- iron antimonate [F222, No. 22], +2.4% biaxial strain in the (100) plane: r2SCAN+rVV10 largest spin moment on one atom 3.848 μB
- Li2Cr3SbO8 [R-3m]: PBE+U largest spin moment on one atom 2.970 μB
- Na2Cu2WO6 [C2/m]: DFT (PBEsol) largest spin moment on one atom 0.538 μB
- rutile iron(II) fluoride [P42/mnm, No. 136]: LDA+U largest spin moment on one atom 3.692 μB [measured: ordered moment 4 μB (for Fe, 23 K)]
- Mn2Ti7Na2O19 [C2/m, No. 12]: PBE+U largest spin moment on one atom 3.060 μB
- FeCsS2 [Immm, No. 71], -1.5% biaxial strain in the (001) plane: DFT (PBEsol) largest spin moment on one atom 2.661 μB
- AlFeBi2O6 [R3, No. 146], +2.25% uniaxial strain along [0001]: DFT (PBEsol) (remark: not the ground state) largest spin moment on one atom 3.949 μB, energy relative to the unstrained cell 2.514 meV/atom, uniaxial stress, positive in tension 3.377 GPa
- FeAuK2H6 [P4/mmm, No. 123]: DFT (PBE) (remark: doubtful) largest spin moment on one atom 2.184 μB
- VCdGeO5 [C2/c, No. 15]: PBE+U largest spin moment on one atom 1.030 μB
- Ta4Co4Si7 [I4/mmm, No. 139]: DFT (PBE) largest spin moment on one atom 0.000 μB
- CrYB2 [P63/mmc, No. 194]: DFT (PBE) largest spin moment on one atom 0.000 μB
- tetragonal SRO [I4/mcm, No. 140]: HSE06+D3(BJ)-ATM largest spin moment on one atom 1.136 μB [measured: SrRuO3 (perovskite, Pnma): ordered moment 1.4 μB (for Ru, neutron diffraction)]
- manganese selenide [R-3m, No. 166]: DFT (PBEsol) largest spin moment on one atom 4.082 μB
- lanthanum chromite [Pnma, No. 62], spins alternating (010) planes: PBE+U largest spin moment on one atom 2.748 μB [measured: LaCrO3 (perovskite, Pnma): ordered moment 2.8 μB (for Cr)]
- MnGaSr2O5F [Pmmm, No. 47], +3% shear strain between [100] and [001]: DFT (r2SCAN) (remark: not the ground state) largest spin moment on one atom 2.445 μB
- VPtRb3O4 [Cmcm, No. 63]: DFT (r2SCAN) largest spin moment on one atom 1.690 μB
- Cr6W6B [Fd-3m, No. 227]: DFT (PBE) largest spin moment on one atom 0.000 μB
- NaMnO2 [P-1], +1% uniaxial strain along [001], other dimensions held: HSE03 largest spin moment on one atom 3.303 μB [measured: unstrained NaMnO2 (P-1): ordered moment 2.92 μB (for Mn, neutron powder diffraction)]
- Cs3CuF5 [P4/mbm]: DFT (PBE) largest spin moment on one atom 0.672 μB
- alpha-FePO4 [P3121]: DFT (r2SCAN) (remark: not the ground state) largest spin moment on one atom 3.791 μB [measured: FePO4 (Pnma): ordered moment 4.15 μB (for Fe, at 2 K, by neutron diffraction, on a powder)]
- rhodochrosite (MnCO3) [R-3c]: DFT (r2SCAN) largest spin moment on one atom 4.563 μB [measured: ordered moment 5 μB (calcite, for Mn)]
- MnRb2Te2 [Ibam, No. 72], -2.25% biaxial strain in the (001) plane: DFT (PBEsol) largest spin moment on one atom 4.062 μB, energy relative to the unstrained cell 5.494 meV/atom, mean in-plane stress, positive in tension -0.958 GPa
- Mn4ScBaO7 [C2, No. 5]: DFT (r2SCAN) largest spin moment on one atom 4.260 μB
- chromium(II,III) fluoride [C2/c, No. 15]: LDA+U largest spin moment on one atom 3.002 μB [measured: ordered moment 2.66 μB (for Cr, 2 K, neutron powder diffraction)]